DFT results

[PBE] CSiV2(11-20) surface (space group #166), 8.6 Å thin film: density of electronic states g(E) within roughly 0.2 eV on either side of the Fermi level = 0.756 states/eV per atom
[PBEsol] Al2NiZnZr2(010) surface (space group #12), 3.8 Å thin film: E_surf = 1.83 J/m²
[LDA] InGaAl2N4 (space group I-4), (100) surface, 4.5 Å film: E_surf = 2.45 J/m²
[PBEsol] Ga2AlBi3 (space group P3m1), neutral Al vacancy, 24-atom cell, from the pure elements (remark: doubtful: it includes the strain energy of another functional's geometry): formation energy E_f = 1.37 eV
[MACE-MPA-0+D3(BJ) (machine-learned potential)] hexagonal La2O2S: cell volume per atom = 19.4 Å3/atom [observed: volume 19.70 Å³/atom (diffraction)]
[PBE+D3(BJ)] AsBC2 (space group #25), ε_biaxial = +1%, strain plane (100): density of electronic states g(E) within roughly 0.4 eV on either side of the Fermi level = 0.025 states/eV per atom
[PBE] TiIrO4 (space group P21/c): formation energy from the elements = -1.72 eV/atom
[LDA] Co3Pd4(100) surface (space group #12), 10.5 Å thin film: computed energy band gap = 0.00 eV
[PBE] CN2NbTaV (space group #6) (remark: doubtful: it includes the strain energy of another functional's geometry): mixing energy relative to TaNbVN3 and TaNbVC3 in the P-6 structure = -27.26 meV per atom
[PBEsol] In2O3 (space group P3121), (0001) surface, 7.4 Å film: CBM depth below vacuum = 6.04 eV [observed: In2O3 (Ia-3): electron affinity 4.5 eV]
[PBE] ordered Cd0.5Zn0.5Cl2 (space group #10): computed energy band gap = 3.69 eV
[WC] C4Sn3Zr (space group #215): computed energy band gap = 1.67 eV
[LDA] ordered Ta0.75Nb0.25P (space group #5): mixing energy relative to NbP and TaP in the I41md structure = -0.015 meV per atom
[PBE] CSc2Se(11-20) surface (space group #166), 3.5 Å thin film: mean nearest-neighbor separation = 2.219 Å, extent of the slab's atomic coordinates along the surface normal = 2.628 Å, smallest interatomic separation = 2.066 Å
[LDA] BN (space group #187), 2D sheet, 2-layer (remark: doubtful): ionisation energy = 6.14 eV
[LDA] Ga2In2Se3Te (space group #6) (remark: doubtful: it includes the strain energy of another functional's geometry): formation energy from the elements = -0.42 eV/atom
[PBE+D3(BJ)] Hf4Se3S5 (space group Cm), sheet, 2 layers: ionisation energy = 5.87 eV
[MS2] rock salt PbTe, neutral V_Pb, 32-atom simulation cell, Te-rich chemical potentials (remark: doubtful: it includes the strain energy of another functional's geometry): formation energy E_f = 1.28 eV
[r2SCAN+D3(BJ)] Hf2S3Se (space group P3m1), neutral Se vacancy, 24-atom cell, from the pure elements: formation energy E_f = 4.07 eV
[HSE06] AlGaPSb(11-20) surface (space group #156), 8.2 Å thin film: computed minimum vertical band gap = 1.933 eV
[PBE0] akdalaite (Al5HO8), neutral V_O (site 2 of 4), 28-atom supercell: computed largest spacing between adjacent energy levels near the Fermi level = 4.788 eV, computed gap between the highest occupied and lowest unoccupied levels = 4.788 eV
[r2SCAN] fcc Cu, Hf_Cu, 1/27 substitution: energy of substitution = 0.46 eV
[r2SCAN] GeMoSi3W (space group #38), neutral V_Ge, 36-atom supercell: density of electronic states g(E) within roughly 0.4 eV on either side of the Fermi level = 0.287 states/eV per atom
[PBE] Al2AsGa2Sb3 (space group #8) (remark: doubtful: the gap is so narrow that the bands may be inverted): conduction-band effective mass = 0.04 m_0
[LDA] MoSe4Ti (space group #187), As_Se (next to 3 Mo), doped with 6.25% arsenic: density of electronic states g(E) within roughly 0.4 eV on either side of the Fermi level = 0.444 states/eV per atom
[r2SCAN] AsP3Sn2Zn2 (space group #5): directional harmonic mean hole mass ⟨1/mh*⟩⁻¹ = 0.184 m_0, maximum zone-centre vibrational frequency of the computational cell = 344.1 cm^-1, mixing energy relative to ZnSnAs2 and ZnSnP2 in the I-42d structure = 2.679 meV per atom
[HSE06@PBE] berndtite (S2Sn) (space group #164), 2D sheet, 1L: computed energy band gap = 2.37 eV [observed: S2Sn (P-3m1): band gap 2.27 eV (monolayer)]
[PBE] costibite CoSbS (space group Pmn21), (100) surface, 5.4 Å film: density of electronic states g(E) within roughly 0.2 eV on either side of the Fermi level = 0.603 states/eV per atom, spin polarization around the Fermi energy = -21.83 %, largest local magnetic moment (spin contribution) = 0.757 μ_B
[PBE] Cu3In2O6Y(010) surface (space group #12), 15.2 Å thin film: CBM depth below vacuum = 3.77 eV
[HSE06] Mg3SeTe2 (space group #186): computed largest spacing between adjacent energy levels near the Fermi level = 2.702 eV, computed gap between the highest occupied and lowest unoccupied levels = 2.702 eV
[revPBE] SnGeSe2, sheet (remark: doubtful: it relaxed to a cell whose proportions differ from the given one's by over 8%): CBM depth below vacuum = 3.24 eV
[SevenNet-l3i5 (machine-learned potential)] Al2GaO6Sc (space group #146): formation energy from the elements = -2.81 eV/atom